crystal & symmetry & functional & result & measured \\
\hline
Cd$_{2}$AgCs$_{3}$Br$_{8}$ & P-3m1 & r2SCAN+rVV10 & density of states effective mass for electrons 0.37 m_e; CB effective density of states at 300 K 5.6e+18 per cm³; spacing of the two lowest CBs 1.21 eV; hole effective mass m$_{h}$* 2.8 m_e; hole density-of-states effective mass 9.2 m_e; 300 K effective density of valence-band states N$_{V}$ 7e+20 per cm³ & - \\
NbPuCsO$_{6}$ & Imma & r²SCAN & density of states effective mass for electrons 5.8 m_e; CB effective density of states at 300 K 3.5e+20 per cm³; energy offset of the next same-spin conduction band 0.00 eV; hole effective mass m$_{h}$* 5.1 m_e; hole density-of-states effective mass 5.6 m_e; 300 K effective density of valence-band states N$_{V}$ 3.4e+20 per cm³ & - \\
YSr$_{2}$SbO$_{6}$ & Fm-3m & r²SCAN & density of states effective mass for electrons 0.38 m_e; CB effective density of states at 300 K 5.9e+18 per cm³; spacing of the two lowest CBs 0.95 eV; hole effective mass m$_{h}$* 2.1 m_e; hole density-of-states effective mass 6.2 m_e; 300 K effective density of valence-band states N$_{V}$ 3.8e+20 per cm³ & - \\
LuScO$_{3}$ (lutetium scandate) & P6$_{3}$/mmc & r²SCAN & density of states effective mass for electrons 4.1 m_e; CB effective density of states at 300 K 2e+20 per cm³; spacing of the two lowest CBs 0.00 eV; hole effective mass m$_{h}$* 1.4 m_e; hole density-of-states effective mass 1.6 m_e; 300 K effective density of valence-band states N$_{V}$ 5.3e+19 per cm³ & - \\
FeCs$_{4}$SbCl$_{12}$ & P4/mmm & r2SCAN+U+rVV10 & density of states effective mass for electrons 1.4 m_e; CB effective density of states at 300 K 4.2e+19 per cm³; energy offset of the next same-spin conduction band 0.27 eV; hole effective mass m$_{h}$* 2.8 m_e; hole density-of-states effective mass 3.7 m_e; 300 K effective density of valence-band states N$_{V}$ 1.8e+20 per cm³ & - \\
2H-molybdenum disulfide & P6$_{3}$/mmc & r2SCAN+rVV10 & density of states effective mass for electrons 3.2 m_e; CB effective density of states at 300 K 1.4e+20 per cm³; spacing of the two lowest CBs 0.00 eV; hole effective mass m$_{h}$* 0.78 m_e; hole density-of-states effective mass 0.78 m_e; 300 K effective density of valence-band states N$_{V}$ 1.7e+19 per cm³ & hole mass 0.8 m_e (2H, in the basal plane, 20 K, ARPES) \\
La$_{2}$BaS$_{4}$ & Pnma & r2SCAN+rVV10 & density of states effective mass for electrons 0.69 m_e; CB effective density of states at 300 K 1.4e+19 per cm³; spacing of the two lowest CBs 0.25 eV; hole effective mass m$_{h}$* 2.5 m_e; hole density-of-states effective mass 2.6 m_e; 300 K effective density of valence-band states N$_{V}$ 1.1e+20 per cm³ & - \\
SrAsF$_{7}$ & P-1 & r²SCAN & density of states effective mass for electrons 1.0 m_e; CB effective density of states at 300 K 2.5e+19 per cm³; spacing of the two lowest CBs 0.72 eV; hole effective mass m$_{h}$* 3.2 m_e; hole density-of-states effective mass 11 m_e; 300 K effective density of valence-band states N$_{V}$ 8.7e+20 per cm³ & - \\
GaCd$_{2}$NaS$_{4}$ & I-42m & r²SCAN & density of states effective mass for electrons 0.22 m_e; CB effective density of states at 300 K 2.5e+18 per cm³; spacing of the two lowest CBs 1.71 eV; hole effective mass m$_{h}$* 0.84 m_e; hole density-of-states effective mass 0.81 m_e; 300 K effective density of valence-band states N$_{V}$ 1.8e+19 per cm³ & - \\
Rb3VF6 & P-1 & r2SCAN+U & density of states effective mass for electrons 21 m_e; CB effective density of states at 300 K 2.4e+21 per cm³; energy offset of the next same-spin conduction band 1.86 eV; ΔE from CBM to opposite-spin CBM 1.25 eV; hole density-of-states effective mass 22 m_e; 300 K effective density of valence-band states N$_{V}$ 2.6e+21 per cm³ & - \\
MgCaK$_{2}$F$_{6}$ & P4/mmm & r²SCAN & density of states effective mass for electrons 0.54 m_e; CB effective density of states at 300 K 1e+19 per cm³; spacing of the two lowest CBs 2.14 eV; hole effective mass m$_{h}$* 9.6 m_e; hole density-of-states effective mass 18 m_e; 300 K effective density of valence-band states N$_{V}$ 1.9e+21 per cm³ & - \\
TiSc$_{2}$Na$_{3}$Te$_{6}$ & C2/m & r2SCAN+rVV10 & density of states effective mass for electrons 2.9 m_e; CB effective density of states at 300 K 1.3e+20 per cm³; energy offset of the next same-spin conduction band 0.01 eV; hole effective mass m$_{h}$* 3.7 m_e; hole density-of-states effective mass 3.2 m_e; 300 K effective density of valence-band states N$_{V}$ 1.4e+20 per cm³ & - \\